| Crystal | Space group | System | Theory | Cell volume per atom [Å³/atom] | measured |
|---|---|---|---|---|---|
| Ni₂Cu₅ | #12 | biaxial ε∥ = -2%, (001) plane | EAM (force field) | 11 | - |
| NaCl-type LaS | - | - | DFT (r2SCAN) | 26 | volume = 25.08 Å³/atom (diffraction) |
| WMoSSe3 | P3m1 | -1% biaxial strain in the (0001) plane | PBE+D3(BJ) | 19 | - |
| Ni₃Sn₂Sb₂ | #8 | biaxial ε∥ = +1.5%, (001) plane | DFT-PBEsol | 18 | - |
| K₄InTaCl₁₂ | #166 | - | DFT-PBEsol | 28 | - |
| W₃MoS₈ | #44 | under uniaxial strain of -3% in the [100] direction | GFN1-xTB (tight binding) | 17 | - |
| W3TaSe3Te5 | Pm | - | PBE+D3(BJ) | 23 | - |
| Ti₄MoCN₄ | #160 | - | PET-OMat-S (machine-learned potential) | 10 | - |
| Hf₄ZrN₅ | #71 | biaxial ε∥ = +1%, (001) plane | PET-OMAD-S (machine-learned potential) | 12 | - |
| Zr4WSi5 | R-3m | at 6 GPa | MACE-MPA-0 (machine-learned potential) | 18 | - |
| Cd₂SSe | #115 | biaxial ε∥ = +4.5%, (001) plane | Stillinger-Weber (force field) | 28 | - |
| BaTiF₆ | #10 | - | DFT-PBE | 16 | - |
| Ge₃C | #186 | biaxial ε∥ = +2.25%, (0001) plane | DFT-PBE | 18 | - |
| NbW₂Mo | #35 | biaxial ε∥ = -3%, (010) plane | DFT-PBEsol | 15 | - |
| antifluorite Mg2Sn | Fm-3m | at 2 GPa | SevenNet-l3i5 (machine-learned potential) | 25 | Mg2Sn (Fm-3m) at ambient pressure: volume = 25.73 Å³/atom (diffraction) |
| Sr2TiRuO6 | P4/mmm | - | DFT-PBE | 12 | - |
| monoclinic ZrO₂ | - | biaxial ε∥ = +1.6%, (010) plane | MACE-MPA-0 (machine-learned potential) | 13 | unstrained ZrO2 (P21/c): volume = 11.88 Å³/atom (diffraction) |
| Mg3Al2N4 | C2/c | -1.2% uniaxial strain along [100] | PET-OMAD-S (machine-learned potential) | 11 | - |
| AgCu3Ni2Sn2 | Amm2 | - | DFT (LDA) | 14 | - |
| NaCuTe | #129 | - | DFT (LDA) | 21 | volume = 22.73 Å³/atom (diffraction) |
| AuInO2 | P4mm | - | PBE+D3(BJ) | 14 | - |
| TaW₃O₈ | #47 | - | DFT-PBEsol | 11 | - |
| GaBP2 | P-4m2 | - | DFT (LDA) | 15 | - |
| In₂GaSb₃ | #9 | biaxial ε∥ = -0.5%, (010) plane | DFT-PBE | 34 | - |